crystal & space group & case & method & remark & result & measured \\
\hline
Ag₃Ga₉Sr & P-1 & neutral gallium monovacancy (5-fold site), 26-atom supercell & r²SCAN-L & doubtful: a label or description may not fit the structure that was computed & mean density of states in a window of roughly ±0.4 eV centred on EF 0.331 states/eV per atom & - \\
BaSrSeTe & R3m & (11-20) surface, 4.6 Å film & r2SCAN meta-GGA & - & E_vac − E_VBM 4.64 eV & - \\
AlPdY & Pnma & - & HSE06 hybrid DFT & doubtful: it includes the strain energy of another functional's geometry & formation energy per atom -1.03 eV per atom & - \\
AsCa₂Cu₂Sb & P-6m2 & neutral arsenic monovacancy, 24-atom supercell & HSE06 hybrid DFT & - & mean density of states in a window of roughly ±0.4 eV centred on EF 0.136 states/eV per atom & - \\
NiPdSn₄ & P2₁/c & (010) face, 10.4 Å thick layer & HSE06 hybrid DFT & - & workfunction 4.32 eV & - \\
TbB12 & Fm-3m & - & DFT (PBEsol) & - & volume per atom 7.9 Å³/atom & - \\
As₃Ca₄Cd₂PZn₂ & Pm & - & PBEsol+D3 & doubtful: it includes the strain energy of another functional's geometry & enthalpy of mixing ΔH_mix from the P2/m end members Ca₂ZnCdP₂ and Ca₂ZnCdAs₂ 4.469 meV per atom & - \\
Ge₄Ni₅PdPt & P3m1 & neutral platinum-on-germanium antisite (7-fold site), 33-atom supercell & r2SCAN meta-GGA & - & mean radial displacement of the defect's first coordination shell (positive outward) 0.141 Å; largest displacement of a host atom 0.262 Å & - \\
hexagonal B₂Ti & - & lead-on-titanium substitution, 1 out of 8 & WC & - & mean density of states in a window of roughly ±0.4 eV centred on EF 0.234 states/eV per atom & - \\
L10 IrNb & - & aluminum-on-iridium substitution, 1 out of 16 & OFR2 & - & mean density of states in a window of roughly ±0.4 eV centred on EF 0.777 states/eV per atom & - \\
CuFe₂S₃ & Pnma & neutral copper monovacancy, 24-atom supercell, referenced to the pure elements & BEEF-vdW & doubtful: it includes the strain energy of another functional's geometry & E_f 0.27 eV & - \\
AuFe₂Zr₃ & P4/mmm & (101) face, 8.9 Å thick layer & r2SCAN meta-GGA & - & mean density of states in a window of roughly ±0.2 eV centred on EF 0.924 states/eV per atom & - \\
CoFeSi & P-62m & (10-10) face, 15.2 Å thick layer & DFT (PBEsol) & - & nearest-neighbor distance averaged over all atoms 2.271 Å; height difference between the highest and lowest nuclei in the film 13.71 Å; minimum nearest-neighbour distance 2.213 Å & - \\
Ga₄SiSr₂Zn₃ & P-4m2 & neutral gallium monovacancy (site 3 of 3), 30-atom supercell & r2SCAN meta-GGA & - & mean density of states in a window of roughly ±0.4 eV centred on EF 0.299 states/eV per atom & - \\
Br₄Cl₄HfZr & P2 & - & r²SCAN+D3(BJ) & doubtful & effective mass of electrons 3.87 m_0 & - \\
C₆NbRu₄Ta₃ & P1 & - & HSE06 hybrid DFT & - & mean density of states in a window of roughly ±0.4 eV centred on EF 0.269 states/eV per atom; enthalpy of mixing ΔH_mix from the C2/m end members Ru₂Ta₂C₃ and Ru₂Nb₂C₃ -0.466 meV per atom & - \\
Na8Mo2N4S3O & P1 & - & HSE06 hybrid DFT & - & theoretical density 2.606 g/cm^3; nearest-neighbor distance averaged over all atoms 2.143 Å; unit-cell edge length a 6.507 Å; lattice parameter b 6.685 Å; cell parameter along the c axis 9.512 Å; average distance from O to the nearest atom 1.860 Å & - \\
BaO₂Zn & Pna2₁ & (100) face, 12.6 Å thick layer & DFT (PBEsol) & - & E_vac − E_VBM 2.89 eV & - \\
NiAl12 & Im-3 & (001) surface, 7.5 Å film & DFT-LDA & doubtful: it includes the strain energy of another functional's geometry & surface energy 1.09 J/m² & - \\
LuScCF2 & C2/m & - & PET-MAD-S 1.6+D3(BJ) (machine-learned potential) & - & volume per atom 12.8 Å³/atom & - \\
omega-phase Ti & - & - & r2SCAN meta-GGA & - & computed bandgap energy 0.00 eV & Ti (P63/mmc): band gap 0 eV (a metal, no gap) \\
hexagonal Ga2S3 & P61 & - & r²SCAN+SOC & - & computed largest energy gap near the Fermi level 2.308 eV; computed HOMO-LUMO gap 2.308 eV & Ga2S3 (Cc): band gap 3.2 eV \\
NbSi₄Ti & C2/m & neutral silicon monovacancy (next to 1 Nb, 4 Si and 3 Ti), 36-atom supercell & DFT (PBEsol) & - & mean density of states in a window of roughly ±0.4 eV centred on EF 0.342 states/eV per atom & - \\
AlSb & - & boron-on-aluminum substitution, 1 out of 27 & r2SCAN meta-GGA & - & energy of substitution 2.23 eV & - \\